DFT results

compound, space group, case, functional, result, measured
magnesite (MgCO3), -, -, r2SCAN, unit-cell edge length a 4.634 angstrom; cell parameter along the c axis 14.89 angstrom; density 3.033 g cm⁻³; mean distance to the closest neighbouring atom 1.450 angstrom; minimum first-shell coordination distance d_min of Mg 2.094 angstrom; longest center-to-vertex distance in the Mg coordination polyhedron 2.094 angstrom, "a = 4.636, c = 15.017 Å (calcite structure, powder, 300 K, energy-dispersive XRD), density 3 g/cm³ (magnesite, specific gravity)"
anatase TiO2, -, -, PBEsol, unit-cell edge length a 3.773 angstrom; cell parameter along the c axis 9.564 angstrom; density 3.896 g cm⁻³; mean distance to the closest neighbouring atom 1.930 angstrom; minimum first-shell coordination distance d_min of O 1.930 angstrom; longest center-to-vertex distance in the O coordination polyhedron 1.985 angstrom, "a = 3.782, c = 9.502 Å (anatase, single crystal, diffraction), density 3.84 g/cm³ (anatase)"
ZrNi2Al, P63/mmc, -, r2SCAN, unit-cell edge length a 4.073 angstrom; cell parameter along the c axis 8.056 angstrom; density 6.759 g cm⁻³; mean distance to the closest neighbouring atom 2.505 angstrom, -
TiMoSi3C5, "P3m1, trigonal", +2% biaxial strain in the (0001) plane, r2SCAN, unit-cell edge length a 3.197 angstrom; cell parameter along the c axis 13.28 angstrom; density 4.072 g cm⁻³; mean distance to the closest neighbouring atom 1.932 angstrom; minimum first-shell coordination distance d_min of C 1.888 angstrom; longest center-to-vertex distance in the C coordination polyhedron 2.112 angstrom, -
GaBrI2, "P-1, triclinic", at 4 GPa, HSE06+D3, unit-cell edge length a 6.620 angstrom; cell parameter along the b axis 6.845 angstrom; cell parameter along the c axis 7.430 angstrom; density 5.359 g cm⁻³; mean distance to the closest neighbouring atom 2.404 angstrom; minimum first-shell coordination distance d_min of Br 2.280 angstrom, -
Ti6SeO5, P-62m, -, r2SCAN, unit-cell edge length a 5.082 angstrom; cell parameter along the c axis 5.836 angstrom; density 5.675 g cm⁻³; mean distance to the closest neighbouring atom 2.197 angstrom; minimum first-shell coordination distance d_min of O 2.155 angstrom; longest center-to-vertex distance in the O coordination polyhedron 2.294 angstrom, -
GaAlP2, "Pmm2, orthorhombic", -, r2SCAN, unit-cell edge length a 3.867 angstrom; cell parameter along the b axis 11.60 angstrom; cell parameter along the c axis 5.461 angstrom; density 3.227 g cm⁻³; mean distance to the closest neighbouring atom 2.365 angstrom, -
HfO2, P42/nmc, -3.6% biaxial strain in the (001) plane, r2SCAN, unit-cell edge length a 3.433 angstrom; cell parameter along the c axis 5.274 angstrom; density 11.25 g cm⁻³; mean distance to the closest neighbouring atom 2.014 angstrom; minimum first-shell coordination distance d_min of O 2.014 angstrom; longest center-to-vertex distance in the O coordination polyhedron 2.014 angstrom, "unstrained HfO2 (tetragonal, P42/nmc): density 10.1 g/cm³"
Mg2GaBiO6, "R3, rhombohedral", -, r2SCAN, unit-cell edge length a 5.212 angstrom; cell parameter along the c axis 13.94 angstrom; density 6.428 g cm⁻³; mean distance to the closest neighbouring atom 2.001 angstrom; minimum first-shell coordination distance d_min of Mg 2.030 angstrom; longest center-to-vertex distance in the Mg coordination polyhedron 2.157 angstrom, -
Nb4Mo3Pt, "Pmmm, orthorhombic", +1.5% biaxial strain in the (001) plane, r2SCAN, unit-cell edge length a 3.309 angstrom; cell parameter along the b axis 4.623 angstrom; cell parameter along the c axis 8.852 angstrom; density 10.48 g cm⁻³; mean distance to the closest neighbouring atom 2.743 angstrom; minimum first-shell coordination distance d_min of Pt 2.803 angstrom, -
SrCaTe2, "R-3m, rhombohedral", -, r2SCAN, unit-cell edge length a 4.631 angstrom; cell parameter along the c axis 22.70 angstrom; density 4.524 g cm⁻³; mean distance to the closest neighbouring atom 3.249 angstrom, -
MgZn2S3, "P3m1, trigonal", +0.5% biaxial strain in the (0001) plane, r2SCAN, unit-cell edge length a 3.887 angstrom; cell parameter along the c axis 9.472 angstrom; density 3.366 g cm⁻³; mean distance to the closest neighbouring atom 2.352 angstrom; minimum first-shell coordination distance d_min of Mg 2.405 angstrom; longest center-to-vertex distance in the Mg coordination polyhedron 2.450 angstrom, -
TeO3, R-3c, +0.8% uniaxial strain along [0001], r2SCAN, unit-cell edge length a 4.918 angstrom; cell parameter along the c axis 13.17 angstrom; density 6.343 g cm⁻³; mean distance to the closest neighbouring atom 1.916 angstrom; minimum first-shell coordination distance d_min of Te 1.916 angstrom; longest center-to-vertex distance in the Te coordination polyhedron 1.916 angstrom, "unstrained TeO3 (R-3c): a = 4.908, c = 13.061 Å (diffraction), density 5.07 g/cm³"
Mg2Zn3S5, "R3m, rhombohedral", -, r2SCAN, unit-cell edge length a 3.881 angstrom; cell parameter along the c axis 47.79 angstrom; density 3.237 g cm⁻³; mean distance to the closest neighbouring atom 2.361 angstrom, -
CsK2ScP2O8, "P-3m1, trigonal", +1.2% uniaxial strain along [11-20], r2SCAN, unit-cell edge length a 5.515 angstrom; cell parameter along the c axis 7.817 angstrom; density 3.572 g cm⁻³; mean distance to the closest neighbouring atom 1.862 angstrom; minimum first-shell coordination distance d_min of Sc 2.091 angstrom; longest center-to-vertex distance in the Sc coordination polyhedron 2.109 angstrom, "unstrained CsK2ScP2O8 (glaserite type, P-3m1): a = 5.484, c = 7.916 Å"
cubic BaFeO3, "Pm-3m, cubic", at 6 GPa, r2SCAN, unit-cell edge length a 3.894 angstrom; density 6.785 g cm⁻³; mean distance to the closest neighbouring atom 2.108 angstrom; minimum first-shell coordination distance d_min of Ba 2.753 angstrom; longest center-to-vertex distance in the Ba coordination polyhedron 2.753 angstrom; volume change -3.446 %, "BaFeO3 (cubic perovskite, Pm-3m) at ambient pressure: a = 3.97 Å (powder); BaFeO3 (perovskite type) at ambient pressure: density 6.303 g/cm³ (X-ray cell volume)"
Nb10SnPb, C2/m, -, r2SCAN, unit-cell edge length a 9.301 angstrom; cell parameter along the b axis 6.979 angstrom; cell parameter along the c axis 7.291 angstrom; density 9.292 g cm⁻³; mean distance to the closest neighbouring atom 2.844 angstrom; conventional unit cell angle β 108.6 °, -
ScTiIn, Cmcm, -, r2SCAN, unit-cell edge length a 4.928 angstrom; cell parameter along the b axis 8.535 angstrom; cell parameter along the c axis 5.976 angstrom; density 5.487 g cm⁻³; mean distance to the closest neighbouring atom 2.893 angstrom; average distance between Ti and its 14 nearest neighbours 3.181 angstrom, -
In2Al2PAs3, P-4m2, -, HSE06, unit-cell edge length a 4.128 angstrom; cell parameter along the c axis 11.69 angstrom; density 4.496 g cm⁻³; mean distance to the closest neighbouring atom 2.502 angstrom, -
TiVC, I41md, -, r2SCAN, unit-cell edge length a 6.104 angstrom; cell parameter along the c axis 7.683 angstrom; density 5.143 g cm⁻³; mean distance to the closest neighbouring atom 2.012 angstrom, -
Ti3MoC3N, "R3m, rhombohedral", -, r2SCAN, unit-cell edge length a 3.043 angstrom; cell parameter along the c axis 29.92 angstrom; density 6.013 g cm⁻³; mean distance to the closest neighbouring atom 2.144 angstrom, -
TiMo2TaSi4, Pmm2, -, r2SCAN, unit-cell edge length a 3.115 angstrom; cell parameter along the b axis 7.965 angstrom; cell parameter along the c axis 4.785 angstrom; density 7.457 g cm⁻³; mean distance to the closest neighbouring atom 2.591 angstrom; minimum first-shell coordination distance d_min of Si 2.562 angstrom, -
Ga2S3, "Imm2, orthorhombic", -, r2SCAN, unit-cell edge length a 3.674 angstrom; cell parameter along the b axis 11.13 angstrom; cell parameter along the c axis 5.349 angstrom; density 3.579 g cm⁻³; mean distance to the closest neighbouring atom 2.249 angstrom; minimum first-shell coordination distance d_min of S 2.203 angstrom, Ga2S3 (Cc): density 3.65 g/cm³ (298 K)
HfZrPtS6, "P3m1, trigonal", +0.75% biaxial strain in the (0001) plane, r2SCAN+D3(BJ), unit-cell edge length a 3.636 angstrom; cell parameter along the c axis 16.83 angstrom; density 5.666 g cm⁻³; mean distance to the closest neighbouring atom 2.502 angstrom; minimum first-shell coordination distance d_min of Hf 2.541 angstrom; longest center-to-vertex distance in the Hf coordination polyhedron 2.542 angstrom, -